{"compound": "TiZrSe4", "space_group": "P2/m, monoclinic", "system": "Ta_Zr, 1 in 4", "method": "HSE06+D3(BJ)", "substitutional energy [eV]": 1.98}
{"compound": "La2Zr2O7", "space_group": "Fd-3m", "system": "Ti substituting for La, 1 in 8", "method": "r²SCAN+D3(BJ)", "remark": "doubtful: it includes the strain energy of another functional's geometry", "substitutional energy [eV]": 3.16}
{"compound": "Y3Si4", "space_group": "Cmcm", "method": "DFT-r2SCAN", "formation enthalpy [eV/atom]": -0.77}
{"compound": "FeCuCa2O3Se", "space_group": "P4/nmm, tetragonal", "system": "(100) surface, 7.6 Å film", "method": "DFT-r2SCAN", "net spin moment [μB/atom]": 0.61}
{"compound": "Cu4Pt5W", "space_group": "P4/mmm, tetragonal", "system": "(110) surface, 7.8 Å film", "method": "DFT-HSE06", "calculated band-gap energy [eV]": 0.00}
{"compound": "2H-niobium disulfide", "space_group": "P6_3/mmc, hexagonal", "system": "Re_Nb, 25% Re", "method": "GFN1-xTB (tight binding)", "remark": "doubtful: it relaxed to a cell whose proportions differ from the given one's by over 8%", "density of electronic states g(E) within roughly 0.4 eV on either side of the Fermi level [states/eV per atom]": 0.904}
{"compound": "Mg2PN3", "space_group": "Cmc21", "lab value": "band gap = 5.0 eV (powder, diffuse reflectance)", "method": "DFT-HSE06", "calculated widest DOS gap near the Fermi level E_F [eV]": 5.125, "calculated energy of the lowest unoccupied state relative to the highest occupied state [eV]": 5.125}
{"compound": "silicon (Si)", "space_group": "C2/m, monoclinic", "system": "(010) surface, 7.7 Å film, hydrogen-capped", "method": "DFT-r2SCAN", "electron affinity (EA) [eV]": 3.06}
{"compound": "CrPS3Te", "system": "Zn_Cr in a sheet, 1 in 6", "method": "DFT-HSE06", "calculated widest DOS gap near the Fermi level E_F [eV]": 1.309, "calculated energy of the lowest unoccupied state relative to the highest occupied state [eV]": 0.553, "cell spin magnetic moment [μ_B]": 14, "largest atomic spin magnetic moment [μ_B]": 3.055}
{"compound": "Al2Te5", "space_group": "I4/m", "method": "DFT-HSE06", "mean atomic volume [A^3/atom]": 32.7}
{"compound": "Sn2Ca2AsP", "space_group": "P4mm, tetragonal", "system": "(110) surface, 11.8 Å film", "method": "WC", "density of electronic states g(E) within roughly 0.2 eV on either side of the Fermi level [states/eV per atom]": 0.276}
{"compound": "CoNbTa", "space_group": "Fmmm, orthorhombic", "method": "DFT-PBEsol", "remark": "without LO-TO splitting", "highest Γ-point phonon frequency [cm⁻¹]": 327}
{"compound": "GaInN2", "space_group": "Cc, monoclinic", "system": "Cd_In (site 1 of 2), 1 in 12", "method": "DD-r²SCANH", "remark": "doubtful", "cell spin magnetic moment [μ_B]": 1}
{"compound": "Ba2CuO2F", "space_group": "R-3m", "system": "neutral Ba vacancy, 42-atom cell, from the pure elements", "method": "N12", "remark": "doubtful: it includes the strain energy of another functional's geometry", "formation energy [eV]": 5.98}
{"compound": "SnGe3O8", "space_group": "Pmmm, orthorhombic", "system": "Bi_Ge (site 3 of 3), 1 in 9", "method": "DFT-r2SCAN", "lattice parameter along the a axis [angstrom]": 3.017, "unit-cell parameter b [angstrom]": 6.484, "lattice constant c [angstrom]": 6.459, "mean distance between the dopant and its 6 nearest neighbours [angstrom]": 2.126, "volumetric strain based on volume per atom [%]": 5.021}
{"compound": "MnMgCs2Cl6", "space_group": "I4/mmm, tetragonal", "method": "HSE12", "calculated widest DOS gap near the Fermi level E_F [eV]": 5.294, "calculated energy of the lowest unoccupied state relative to the highest occupied state [eV]": 5.294, "largest atomic spin magnetic moment [μ_B]": 4.669}
{"compound": "Sr2TiPtO6", "space_group": "I4/m", "system": "Ga substituting for Pt, 1 in 4", "method": "DFT-r2SCAN", "lattice parameter along the a axis [angstrom]": 5.519, "lattice constant c [angstrom]": 7.893, "mean distance between the dopant and its 6 nearest neighbours [angstrom]": 1.990, "volumetric strain based on volume per atom [%]": -0.586}
{"compound": "Zr4NiS8", "space_group": "C2/m", "method": "DFT-PBEsol", "shortest nearest-neighbor distance [angstrom]": 2.385}
{"compound": "VMoTe4", "space_group": "Cm, monoclinic", "method": "HSE06+D3(BJ)", "remark": "doubtful: it includes the strain energy of another functional's geometry", "formation enthalpy [eV/atom]": -0.33}
{"compound": "BP", "space_group": "P42/mnm", "lab value": "BP (cubic, F-43m): formation enthalpy = -29 kcal/mol (295 K, from violet phosphorus)", "method": "PET-MAD-S 1.6 (machine-learned potential)", "formation enthalpy [eV/atom]": -0.35}
{"compound": "InIr2O6", "space_group": "P-31m, trigonal", "system": "(11-20) surface, 5.1 Å film", "method": "DFT-HSE06", "largest atomic spin magnetic moment [μ_B]": 0.661}
{"compound": "AuYSi", "space_group": "P-6m2, hexagonal", "system": "(11-20) surface, 4.3 Å film", "method": "DFT-r2SCAN", "E_surf [J/m2]": 1.50}
{"compound": "Mo2CSi", "space_group": "P-6m2, hexagonal", "method": "DFT-r2SCAN", "density of electronic states g(E) within roughly 0.2 eV on either side of the Fermi level [states/eV per atom]": 0.369, "avg. Fermi velocity v_F [10⁵ m/s]": 4.361}
{"compound": "Hf5Te4", "space_group": "I4/m", "system": "Ba substituting for Hf (12-fold site), 1 in 15", "method": "AM05", "density of electronic states g(E) within roughly 0.4 eV on either side of the Fermi level [states/eV per atom]": 0.609}
{"compound": "NbTa2TiC3", "space_group": "R3m, rhombohedral", "method": "BLYP", "density of electronic states g(E) within roughly 0.4 eV on either side of the Fermi level [states/eV per atom]": 0.479}
{"compound": "VSn2O6", "space_group": "C2/m", "method": "DFT-r2SCAN", "formation enthalpy [eV/atom]": -2.03}
{"compound": "MgCdZn2O4", "space_group": "I-4m2", "method": "DFT-HSE06", "calculated direct band gap [eV]": 3.686}
{"compound": "Np2AsP", "space_group": "P4/mmm, tetragonal", "method": "DFT-PBEsol", "net spin moment [μB/atom]": 1.93}
{"compound": "PdMoHf2", "space_group": "Fm-3m, cubic", "system": "Hf_Mo^0, 32-atom cell", "method": "DFT-r2SCAN", "mean outward relaxation of the nearest neighbours around the defect [angstrom]": 0.071, "largest host-atom relaxation distance [angstrom]": 0.071}
{"compound": "Y2MnS4", "space_group": "I41/amd", "system": "Zr substituting for Y, 1 in 8", "method": "DFT-PBEsol", "remark": "doubtful: the moment doesn't fit the electron count, so bands are partly filled on this k-mesh", "cell spin magnetic moment [μ_B]": 19.22, "largest atomic spin magnetic moment [μ_B]": 4.135}
{"compound": "Hf2SnGeO8", "space_group": "Pm", "system": "Ga substituting for Sn, 1 in 4", "method": "MACE-MPA-0+D3(BJ) (machine-learned potential)", "substitutional energy [eV]": 0.55}
{"compound": "MgTi2Sn", "space_group": "P4/mmm", "method": "DFT-HSE06", "density of electronic states g(E) within roughly 0.4 eV on either side of the Fermi level [states/eV per atom]": 0.645, "Hill shear modulus [GPa]": 63.57, "Young's modulus E in the Hill approximation [GPa]": 157.0, "single-crystal elastic constant C11 [GPa]": 154.8, "single-crystal elastic constant C12 [GPa]": 71.55, "single-crystal elastic constant C13 [GPa]": 71.29}